DFT results

DFT (r2SCAN) run on UCo5 [R-3m] finished: mean atomic volume = 13.1 Å³/atom [expt.: volume = 13.32 Å³/atom (diffraction)]
r²SCAN+U run on NiO3SrZn [Cmcm] finished: mean atomic volume = 12.3 Å³/atom
r²SCAN+rVV10 run on GeOS4V3 [P-1] finished: mean atomic volume = 16.8 Å³/atom
DFT (r2SCAN) run on IrO4Si [P1] finished: mean atomic volume = 11.7 Å³/atom
DFT (r2SCAN) run on Fe4PdRh [P3m1] finished: mean atomic volume = 13.1 Å³/atom
r²SCAN+U run on Fe3LiMn2O8 [P43212] finished: mean atomic volume = 10.4 Å³/atom
r²SCAN+rVV10 run on strontium disilicide (SrSi2) [P63mc] finished: mean atomic volume = 25.8 Å³/atom [expt.: SrSi2 (P4332): volume = 23.26 Å³/atom (diffraction)]
DFT (r2SCAN) run on CIn2Ti [P4/mmm] finished: mean atomic volume = 22.4 Å³/atom
r²SCAN+rVV10 run on Ge4Te [Cmcm] finished: mean atomic volume = 25.6 Å³/atom
DFT (r2SCAN) run on AlBFe [Pmma] finished: mean atomic volume = 9.7 Å³/atom
r²SCAN+rVV10 run on CoGa2Te6V [P2/m] finished: mean atomic volume = 26.3 Å³/atom
DFT (r2SCAN) run on In2HfO5 [P-3m1] finished: mean atomic volume = 13.4 Å³/atom
r²SCAN+U run on CoMnO5Y [P-1] finished: mean atomic volume = 11.1 Å³/atom
DFT (r2SCAN) run on N5Nb4V [P63/mmc] finished: mean atomic volume = 10.6 Å³/atom
DFT (r2SCAN) run on N2OTa2 [Pmn21] finished: mean atomic volume = 11.5 Å³/atom
DFT (r2SCAN) run on Cl2F4K2Re [I4/mmm] finished: mean atomic volume = 24.9 Å³/atom
DFT (r2SCAN) run on Ba5C2F2 [R-3m] finished: mean atomic volume = 36.9 Å³/atom
DFT (r2SCAN) run on rhombohedral gallium fluoride finished: mean atomic volume = 11.5 Å³/atom [expt.: volume = 11.77 Å³/atom (293 K, diffraction)]
r²SCAN+rVV10 run on NiCoMoS4 [I-42d] finished: mean atomic volume = 16.0 Å³/atom
r²SCAN+U+rVV10 run on CoCu2O5Sb [Cm] finished: mean atomic volume = 11.4 Å³/atom
DFT (r2SCAN) run on BSc3Sn4 [I-4m2] finished: mean atomic volume = 22.9 Å³/atom
r²SCAN+rVV10 run on CsF13Zr3 [P-3m1] finished: mean atomic volume = 15.2 Å³/atom
DFT (r2SCAN) run on CMn4Rh4 [I4/mmm] finished: mean atomic volume = 13.2 Å³/atom
DFT (r2SCAN) run on GeO2Ti2 [P1] finished: mean atomic volume = 12.1 Å³/atom
DFT (r2SCAN) run on CCa3Te [C2/m] finished: mean atomic volume = 31.9 Å³/atom
DFT (r2SCAN) run on O5Sc2W [P21/c] finished: mean atomic volume = 11.4 Å³/atom
r²SCAN+U run on MgNiO4Zr [Pnma] finished: mean atomic volume = 10.2 Å³/atom
DFT (r2SCAN) run on CrFeN4ScY [C2/m] finished: mean atomic volume = 10.9 Å³/atom
DFT (r2SCAN) run on CaILiSe [P63mc] finished: mean atomic volume = 29.1 Å³/atom
r²SCAN+U run on ferric phosphate (FePO4) [I-4] finished: mean atomic volume = 16.6 Å³/atom [expt.: FePO4 (P3121): volume = 13.62 Å³/atom (173 K, diffraction)]
r²SCAN+rVV10 run on SeSiTe [P42/nmc] finished: mean atomic volume = 29.3 Å³/atom
DFT (r2SCAN) run on CTa7 [C2/m] finished: mean atomic volume = 16.6 Å³/atom